crystal	symmetry	method	formation energy [eV per atom]	measured
RbCeTe2	R-3m	DFT-PBE	-1.4	-
Ba7NiIn2	Imm2	DFT (r2SCAN)	-0.2	-
MgNi2Co2O5	R-3m	r²SCAN+U	-1.6	-
orthorhombic perovskite EuRhO3	-	DFT (r2SCAN)	-2.1	-
B2 FeRh	-	DFT-PBE	-0.1	-
ZnCN2	I-42d	DFT (r2SCAN)	-0.1	-
ordered Rb0.4Na1.6O	I4/mmm	DFT-PBE	-1.1	-
TlHgF2	I4/mmm	r²SCAN+rVV10	-1.6	-
Ba2Cd3Al	R-3m	r²SCAN+rVV10	-0.3	-
Na3Co(BO3)2	P-1	DFT-PBEsol	-1.9	-
LiLaAs	P6_3/mmc	DFT (r2SCAN)	-1.2	-
hexagonal Na3P	P63/mmc	HSEsol	-0.4	formation enthalpy -32 kcal/mol (Na3As type)
Ta2Ge	I4/mcm	DFT-PBE	-0.3	-
Na2Hf2As2O	I4/mmm	DFT (r2SCAN)	-1.4	-
BiAuSe2	P-3m1	r²SCAN+rVV10	-0.1	-
RbMnBr3	P6_3/mmc	r²SCAN+rVV10	-1.6	-
BrCl	P-1	r²SCAN+rVV10	0.0	-
ScMgRuCu	F-43m	DFT (r2SCAN)	-0.2	-
ordered K0.5Na0.5CrO2	R-3m	r²SCAN+U	-2.2	-
LiH5TeO6	P1	r²SCAN+rVV10	-1.2	-
BaSrI4	Pmn21	r²SCAN+rVV10	-2.0	-
SrSeO3	Pnma	DFT-PBE	-1.9	SrSeO3 (phase not stated): formation enthalpy -250.4 kcal/mol (298 K)
Gd2CI	P6_3/mmc	DFT (r2SCAN)	-0.9	-
MnWI5	Ama2	r²SCAN+U+rVV10	-0.4	-
V5C3H2	R-3m	DFT (r2SCAN)	-0.5	-
YMgTl	P-62m	DFT-PBE	-0.4	-
CeMoN3	R-3c	DFT (r2SCAN)	-1.1	-
orthorhombic ZnSb	Pbca	DFT (r2SCAN)	-0.1	formation enthalpy -14 kJ/mol (orthorhombic Pbca)
Cs3BP2	C2/c	DFT-PBE	-0.4	-
PtCuAl	P-3m1	DFT (r2SCAN)	-0.7	-
Ra3Ba2Zr3O11	P4/mmm	DFT (r2SCAN)	-3.4	-
Cr3F7	Cmcm	r²SCAN+U	-2.8	-